DFT results

| Crystal | Space group | Case | Functional | Remark | Result | observed |
|---|---|---|---|---|---|---|
| NiAgAsCl | R3m | at 5 GPa | PBE+rVV10L | - | D(E) averaged from about 0.2 eV below to about 0.2 eV above EF 0.635 states/eV per atom; mean carrier speed at the Fermi energy 2.880 10⁵ m/s | - |
| C | R-3m | +2% biaxial strain in the (0001) plane, other dimensions held | rev-vdW-DF2 | - | strain energy 25.27 meV/atom; avg. in-plane stress (+ = tension) 22.16 GPa | - |
| wurtzite-derived ZnSiN2 | - | at 5 GPa | DFT-PBEsol | - | electron effective mass 0.35 m_0 | - |
| SnSi3C2Ge2 | R3m | - | DFT (LDA) | - | D(E) averaged from about 0.2 eV below to about 0.2 eV above EF 0.238 states/eV per atom | - |
| chalcopyrite MgGeAs2 | - | on the lattice of MgSiAs2 | HSE06@PBE | - | calculated energy band gap 1.59 eV | - |
| HgZnBr4 | - | free-standing 2D crystal, +1.2% biaxial strain in its plane | PBE+D4 | doubtful | electron effective mass 0.47 m_0 | - |
| stishovite (SiO2) | - | - | DFT-PBEsol | - | D_calc 4.234 g/cm3; mean distance to the closest neighbouring atom 1.765 Å; lattice constant a 4.195 Å; unit-cell parameter c 2.678 Å; mean bond length between the Si site and its 6 nearest neighbours 1.782 Å | density 4.3 g/cm³ (stishovite, approximate), a = 4.179, c = 2.665 Å (powder) |
| Pb2STe | Pmm2 | -1.5% biaxial strain in the (100) plane | DFT-PBEsol | doubtful: the gap is so narrow that the bands may be inverted | electron effective mass 0.17 m_0 | - |
| TiSi2O6 | C222 | - | r2SCAN+SOC | - | atomic volume 15.6 A^3/atom | - |
| MgCd3Se4 | Cmmm | - | PET-OMat-S (machine-learned potential) | - | atomic volume 23.1 A^3/atom | - |
| CrMoS4 | P-6m2 | - | PBE+D3(BJ) | - | elastic constant C33 58.51 GPa; elastic constant C44 19.95 GPa | - |
| NiTeSe | P3m1 | -1% uniaxial strain along [0001] | PET-OMat-S (machine-learned potential) | - | atomic volume 20.3 A^3/atom | - |
| ZrHfSSe3 | P3m1 | +1.5% biaxial strain in the (0001) plane, other dimensions held | PBE+D3(BJ) | - | calculated energy band gap 0.41 eV | - |
| NbPbSr2O6 | P4/mmm | on the lattice of Sr2TiNbO6 | DFT (r2SCAN) | - | D(E) averaged from about 0.2 eV below to about 0.2 eV above EF 0.209 states/eV per atom | - |
| NbTa3N4 | C2/m | - | SCAN | - | D(E) averaged from about 0.4 eV below to about 0.4 eV above EF 0.152 states/eV per atom | - |
| GaInSe2 | - | free-standing 2D crystal, on the lattice of InGaS2 | HSE06@PBE | doubtful | electron affinity 3.72 eV | - |
| Ta2CuAgO6 | R32 | - | MACE-MPA-0 (machine-learned potential) | - | E_form -2.13 eV per atom | - |
| SnTiCd2O6 | R3 | +1% biaxial strain in the (0001) plane | DFT-PBEsol | - | electron effective mass 0.32 m_0 | - |
| Al8Cu3Pt2Co3 | Pmm2 | - | vdW-DF-C09 | doubtful: it includes the strain energy of another functional's geometry | E_form -0.53 eV per atom | - |
| Cd4S3Se | Pmm2 | +0.8% biaxial strain in the (001) plane | MACE-MPA-0 (machine-learned potential) | without LO-TO splitting | top zone-centre optical mode 263 cm-1 | - |
| La2MgIn9 | P-3m1 | - | DFT (r2SCAN) | - | atomic volume 26.4 A^3/atom | - |
| PbF4 | I4/mmm | - | GW (G0W0@PBE) | - | calculated energy band gap 3.65 eV | - |
| YHg | Pm-3m | - | DFT (LDA) | - | D(E) averaged from about 0.2 eV below to about 0.2 eV above EF 1.224 states/eV per atom; mean carrier speed at the Fermi energy 3.087 10⁵ m/s | - |
| TaScSn2O6 | P4/mmm | - | DFT-PBEsol | - | electron effective mass 0.23 m_0 | - |
| GaIn3TeSe3 | P3m1 | - | PBE0 | - | calculated energy band gap 1.65 eV | - |
| WHg8SSe6 | P3m1 | - | DFT (r2SCAN) | doubtful: it includes the strain energy of another functional's geometry | E_form 0.16 eV per atom | - |
| PNbS4 | I-4 | +1% biaxial strain in the (001) plane | DFT (r2SCAN) | without LO-TO splitting | top zone-centre optical mode 442 cm-1 | - |
| Al2Sc2InYN6 | C2 | - | PET-OMAD-S (machine-learned potential) | - | atomic volume 11.1 A^3/atom | - |
| ScPb2NbO6 | Amm2 | - | DFT-PBE | - | D_calc 7.503 g/cm3; mean distance to the closest neighbouring atom 2.042 Å; lattice constant a 8.105 Å; b-axis length 5.883 Å; unit-cell parameter c 6.018 Å; mean bond length between the Nb site and its 4 nearest neighbours 1.915 Å | - |
| beta-SiC | - | - | DFT (r2SCAN) | - | harmonic average of the effective mass of holes over crystal directions 0.476 m_0 | hole mass 0.45 m_e (3C) |
| TaGe2Sb | R3m | +3% biaxial strain in the (0001) plane, other dimensions held | DFT-PBEsol | - | D(E) averaged from about 0.2 eV below to about 0.2 eV above EF 0.582 states/eV per atom; mean carrier speed at the Fermi energy 3.489 10⁵ m/s; strain energy 17.82 meV/atom; avg. in-plane stress (+ = tension) 4.468 GPa | - |
| HfGeO4 | P-4m2 | - | DFT (r2SCAN) | doubtful | harmonic average of the effective mass of holes over crystal directions 1.629 m_0 | - |